First-principles data

Co2Ir3W (space group C2/m) by MACE-MPA-0 (machine-learned potential) => lowest optical phonon at the zone centre (negative if imaginary) 73.04 cm⁻¹
BaGe4O9 (space group P321) by r²SCAN => lowest optical phonon at the zone centre (negative if imaginary) 51.94 cm⁻¹, mean electronic relative permittivity 3.240, long-wavelength refractive index (mean over directions) 1.800, birefringence (extraordinary less ordinary index) -0.020 [expt.: refractive index = 1.797 (at 589 nm, in the basal plane, polarizing microscope)]
Ga2Ni2Sr (space group I4/mmm) by GGA-PBEsol => lowest optical phonon at the zone centre (negative if imaginary) 74.30 cm⁻¹
Ba2O8SnTi2 (space group C2/m) by SevenNet-0 (machine-learned potential) => lowest optical phonon at the zone centre (negative if imaginary) -79.72 cm⁻¹
AsLuSbY (space group R3m) by MACE-MPA-0 (machine-learned potential) => lowest optical phonon at the zone centre (negative if imaginary) 101.5 cm⁻¹
C5H12Cl2N4OZn (space group P-1), at 3 GPa by rVV10 => lowest optical phonon at the zone centre (negative if imaginary) 45.65 cm⁻¹
S3SeSn2Sr2 (space group I4/mmm) by PET-MAD-S 1.6 (machine-learned potential) => lowest optical phonon at the zone centre (negative if imaginary) -141.9 cm⁻¹
Al2Bi3Ga (space group P3m1) by GGA-PBEsol => lowest optical phonon at the zone centre (negative if imaginary) 21.33 cm⁻¹
4H-Ge (space group P63/mmc), +3% shear strain between [0001] and [11-20] by Tersoff (force field) => lowest optical phonon at the zone centre (negative if imaginary) 74.33 cm⁻¹
TiRu3Al5 (space group Imm2) by SevenNet-l3i5 (machine-learned potential) => lowest optical phonon at the zone centre (negative if imaginary) 64.91 cm⁻¹
CdSe3Sn3Te (space group Amm2) by PET-MAD-S 1.6 (machine-learned potential) => lowest optical phonon at the zone centre (negative if imaginary) -44.21 cm⁻¹
NbNi8 (space group I4/mmm) by SevenNet-l3i5 (machine-learned potential) => lowest optical phonon at the zone centre (negative if imaginary) 133.9 cm⁻¹
C10H4N2S2 (space group P-1) by rVV10 => lowest optical phonon at the zone centre (negative if imaginary) 61.29 cm⁻¹
Co2TaAl (space group P4/mmm) by GGA-PBEsol => lowest optical phonon at the zone centre (negative if imaginary) 143.8 cm⁻¹
ZnTiGeO5 (space group C2/c) by MACE-MPA-0 (machine-learned potential) => lowest optical phonon at the zone centre (negative if imaginary) -106.7 cm⁻¹
Y2Si2S7 (space group C2/m) by MACE-MPA-0 (machine-learned potential) => lowest optical phonon at the zone centre (negative if imaginary) -150.4 cm⁻¹